Compound	Symmetry	System	Functional	Result	measured
NiAl2	P-3m1	-	LDA (VWN)	density of states within about 0.2 eV of the Fermi energy 0.384 states/eV per atom; mean magnitude of the group velocity on the Fermi surface 6.362 10⁵ m/s	-
K3ClBr2	P3m1	P3m1 order with 31% unlike pairs	PET-OMAD-S (machine-learned potential)	mean atomic volume 33.6 A^3/atom	-
orthorhombic ordered Ge0.375Si0.625	No. 25	-	Tersoff (force field)	mean atomic volume 21.0 A^3/atom	-
cubic CsKO	No. 216	biaxially strained by -0.8% in the (111) plane	GGA-PBE	energy relative to the unstrained structure -0.447 meV/atom; mean biaxial stress (tension positive) 0.293 GPa	-
tetragonal lead metastannate	No. 99	keeping the PbTiO3 lattice	DFT-LDA	calculated E_gap 2.50 eV	unstrained PbSnO3 (Fd-3m): band gap 2.8 eV (powder, UV-vis diffuse reflectance)
cubic perovskite cesium cadmium fluoride	No. 221	-	PET-MAD-S 1.6 (machine-learned potential)	mean atomic volume 17.9 A^3/atom	-
cubic SrMgTi2O6	No. 225	-	GGA-PBEsol	mean atomic volume 11.5 A^3/atom	-
ZrSiO4	P4/nbm	+3% shear strain between [100] and [001]	HSE06@PBE	calculated smallest valence-to-conduction band gap at the same k-point 5.551 eV	-